With rSCAN, we obtain for a free-standing 2D crystal of WReS2Se2 a density of states within about 0.2 eV of the Fermi level of 0.430 states/eV per atom.

As measured, Ni (Fm-3m) has an ordered moment of 0.6 μB (fcc, for Ni, 0 K, neutron diffraction). As measured, Ni (Fm-3m) has a product of resistivity and mean free path of 18.3 10⁻¹⁶ Ω m² (film, 295 K, by Fuchs' model, Fuchs-Sondheimer fit of resistivity against thickness). With DFT-PBEsol, we obtain for Ni (nickel) a density of states within about 0.2 eV of the Fermi level of 1.659 states/eV per atom, a mean Fermi velocity of 2.849 10⁵ m/s, a spin polarisation near the Fermi level of -79.51 %, a largest spin moment on one atom of 0.604 μB and a resistivity times mean free path, ρλ (mean over directions) of 3.911 10⁻¹⁶ Ω m².

Calculations on Al2Pt (space group P4/mmm, no. 123) with DFT-PBE yield a density of states within about 0.2 eV of the Fermi level of 0.415 states/eV per atom and a mean Fermi velocity of 8.099 10⁵ m/s.

With DFT-PBEsol, we obtain for Ni4AgCuSn2 (space group P4/mmm, no. 123) (+0.5% [100] uniaxial strain) a lattice constant c of 6.240 Å, a density of 9.914 g/cm³, a mean distance to the nearest neighbour of 2.574 Å, a shortest distance from Ag to its first shell of neighbours of 2.650 Å, a longest distance from Ag to its first shell of neighbours of 3.120 Å and a mean transverse strain of -0.245 %.

Calculations on K5CuSb2 (space group R-3m, no. 166) ((0001) in-plane biaxial strain of +2.4%) with DFT-PBEsol yield a lattice constant a of 6.031 Å, a lattice constant c of 27.75 Å, a density of 2.864 g/cm³, a mean distance to the nearest neighbour of 3.181 Å, a shortest distance from Cu to its first shell of neighbours of 2.469 Å and a longest distance from Cu to its first shell of neighbours of 2.469 Å.

With r2SCAN+D3(BJ), we obtain for AlBN2 (space group Pmm2, no. 25) a longest distance from N to its first shell of neighbours of 1.745 Å.

Calculations on Sr2HfPbO6 (space group P4/m, no. 83) with DFT-PBEsol yield a mean electron effective mass of 0.35 electron masses.

Calculations on antiperovskite MgCNi3 with DFT-r2SCAN yield a volume of 10.8 Å³ per atom.

With SevenNet-l3i5 (machine-learned potential), we obtain for Gd2TiAlO6 (space group P4/mmm, no. 123) an elastic constant C44 of 73.14 GPa, a Poisson's ratio (Hill average) of 0.313, a longitudinal speed of sound in a polycrystal of 6.564 km/s, a transverse speed of sound in a polycrystal of 3.427 km/s and an elastic Debye temperature of 510.5 K.

Calculations on CaTiO2S (space group P4/mmm, no. 123) with PET-MAD-S 1.6+D3(BJ) (machine-learned potential) yield a volume of 14.5 Å³ per atom.

With MACE-MPA-0 (machine-learned potential), we obtain for TiVO4 (space group I-4m2, no. 119) (-1.2% [001] uniaxial strain) an energy relative to the unstrained cell of 0.551 meV/atom and a uniaxial stress, positive in tension of -1.275 GPa.

Calculations on PtSi5C5Sn (space group P3m1, no. 156) (+0.8% [1-100] uniaxial strain) with DFT-PBEsol yield a calculated band gap of 0.00 eV.

Experiment gives unstrained ZrSiO4 (amorphous) a band gap of 6.0 eV. Calculations on reidite (zirconium orthosilicate) ((001) in-plane biaxial strain of +0.5%) with HSE06@PBE yield a calculated band gap of 6.26 eV.

Calculations on BaSi2 (barium disilicide) (space group P6/mmm, no. 191) (+0.5% [1-100] uniaxial strain) with MACE-MPA-0 (machine-learned potential) yield an energy relative to the unstrained cell of 0.073 meV/atom and a uniaxial stress, positive in tension of 0.187 GPa.

With DFT (LDA), we obtain for Sr2ZrRuO6 (space group P4/mbm) (-1% uniaxial strain along [110]) a volume of 12.3 Å³ per atom.

With vdW-DF-C09, we obtain for Co3Pt2Cu3Al8 (space group Pmm2) a density of states within about 0.4 eV of the Fermi level of 0.401 states/eV per atom.

When unstrained MgS (Fm-3m) is measured, the volume is 17.61 Å³/atom (diffraction). With DFT (LDA), we obtain for MgS (space group P63mc) (-0.75% biaxial strain in the (11-20) plane) a volume of 22.3 Å³ per atom.

Calculations on Hf2ZrNbO8 (space group Pmm2, no. 25) with DFT-PBE (remark: doubtful: it includes the strain energy of another functional's geometry) yield a formation energy of -3.18 eV per atom.

Calculations on ordered Cs0.75Rb0.25 (space group Fm-3m, no. 225) ((111) in-plane biaxial strain of -1%) with PW91 yield a volume of 80.0 Å³ per atom.

Calculations on BaSrZr2O6 (space group Fm-3m, no. 225) with DFT (LDA) (remark: doubtful: it includes the strain energy of another functional's geometry) yield a formation energy of -3.65 eV per atom.

With PET-OMAD-S (machine-learned potential), we obtain for RhPtPb4 (space group I422) a lowest optical phonon at the zone centre (negative if imaginary) of 48.76 cm⁻¹.

With DFT-r2SCAN, we obtain for KCaCrF6 (space group P321) a calculated gap between filled and empty bands at the mesh's k-points, which can be wider than the band gap (0 if under 0.1 eV) of 3.22 eV.

Calculations on TaNb2AsO10 (space group Pm, no. 6) with SCAN yield a mean electron effective mass of 0.74 electron masses.

With DFT-PBE, we obtain for SnSi7C4Ge4 (space group P3m1, no. 156) (remark: doubtful: it includes the strain energy of another functional's geometry) a formation energy of 0.39 eV per atom.

Calculations on Cd3S2Te (space group P3m1) (-1% biaxial strain in the (0001) plane) with CHGNet 0.3.0 (machine-learned potential) (remark: without LO-TO splitting) yield a highest zone-center phonon frequency of 227 cm⁻¹.

Calculations on Ba3ZrTi2O9 (space group P4/mmm, no. 123) with DFT-PBEsol (remark: doubtful) yield a hole mass (harmonic mean over directions) of 1.242 m_e.

Calculations on Mo2Ti2CN (space group Pm, no. 6) with MS2 (remark: doubtful: it includes the strain energy of another functional's geometry) yield a formation energy of -0.71 eV per atom.

Calculations on Ga4Br7 (space group R-3m, no. 166) ((0001) in-plane biaxial strain of +1.5%) with GLLB-SC yield a calculated smallest direct gap of 3.063 eV.

Calculations on PtPdGeSi (space group Pmc2_1, no. 26) (+1.6% [001] uniaxial strain) with revPBE yield a density of states within about 0.2 eV of the Fermi level of 0.245 states/eV per atom.

Calculations on YInN2 (space group C2/m) (C2/m order) with PET-OMat-S (machine-learned potential) yield a shear modulus (Hill average) of 89.30 GPa, a Young's modulus (Hill average) of 222.7 GPa, a highest zone-centre vibration of the computed cell of 578.2 cm⁻¹, an energy relative to the Cm order of 14.81 meV/atom, a Poisson's ratio (Hill average) of 0.247 and a longitudinal speed of sound in a polycrystal of 6.212 km/s.

Calculations on ordered In0.5Ga0.5N (space group Cm, no. 8) (+0.5% [010] uniaxial strain) with DFT-PBE yield a longest distance from Ga to its first shell of neighbours of 2.034 Å and a mean transverse strain of -0.130 %.

With PET-OMat-S (machine-learned potential), we obtain for CoTiF6 (space group Fm-3m, no. 225) (remark: not the ground state) a volume of 15.1 Å³ per atom.